LDA predicts that the (100) surface of Ti2GeSi3 (C2) (6.3 Å film) has a work function φ of 4.47 eV.

r2SCAN+D3(BJ) predicts that F substituting for O (site 3 of 4) in K6Si2O7 (P21/c) (1 in 14) (remark: doubtful: it includes the strain energy of another functional's geometry) has a ΔE_sub of 1.63 eV.

PBE predicts that the (11-20) surface of Ga2PSb (R3m) (8.1 Å film) (remark: doubtful: it includes the strain energy of another functional's geometry) has an E_surf of 0.40 J/m^2.

LDA predicts that the (001) surface of rock-salt TaC (Fm-3m) (4.5 Å film) has a work function φ of 3.48 eV. Experimentally, it has a work function of 4.3 eV ((001) face, experiment quoted from Aizawa).